First-principles data

1. lanthanum nickel manganite [No. 225]: r²SCAN largest atomic moment 2.63 μB, magnetisation 0.51 T, lead of parallel spins over the best other order 54 meV per magnetic atom; vs observed: La2NiMnO6 (P21/c): saturation moment per atom = 0.439 μB (polycrystal, 5 K, magnetization up to 5 T); La2NiMnO6 (double perovskite): ordered moment = 3 μB (ceramic, for Mn, neutron diffraction)